Calculated properties

* YInGa2Al2P6 (Cm), -2.4% biaxial strain in the (010) plane: DFT (PBEsol) volume per atom 22.0 A^3/atom
* ordered W0.5Mo0.5O3 (P4mm): DFT (PBE) volume per atom 14.4 A^3/atom
* TiO2 (P3221), +1.6% uniaxial strain along [1-100]: PET-MAD-S 1.6 (machine-learned potential) volume per atom 19.8 A^3/atom [experimental value: unstrained TiO2 (P42/mnm): volume 10.41 Å³/atom (diffraction)]
* TlSnF3 (Pm-3m), at 4.5 gigapascals: SevenNet-l3i5 (machine-learned potential) volume per atom 19.2 A^3/atom
* ordered Sn0.5Ge0.4Si0.1 (R3m): DFT (PBE) volume per atom 30.2 A^3/atom
* RbAgIn2Br8 (P-1), at 1 GPa: DFT (PBE) volume per atom 31.8 A^3/atom
* LuCoNi4Pb (Pnma): DFT (PBE) volume per atom 14.5 A^3/atom
* CsCl-type LiAg (Pm-3m): DFT (PBEsol) volume per atom 15.2 A^3/atom [experimental value: volume 15.90 Å³/atom (diffraction)]
* ordered Si0.5Ge0.5 (Imm2): Tersoff (force field) volume per atom 21.3 A^3/atom
* tantalum arsenide (TaAs) (F-43m): DFT (PBE) volume per atom 24.5 A^3/atom
* zinc telluride (ZnTe) (P6422), ε_biax = +0.75% in the (0001) plane: MACE-MPA-0 (machine-learned potential) volume per atom 26.8 A^3/atom [experimental value: unstrained ZnTe (F-43m): volume 28.22 Å³/atom (diffraction)]
* BaSbBr (Fdd2): PET-MAD-S 1.6 (machine-learned potential) volume per atom 39.6 A^3/atom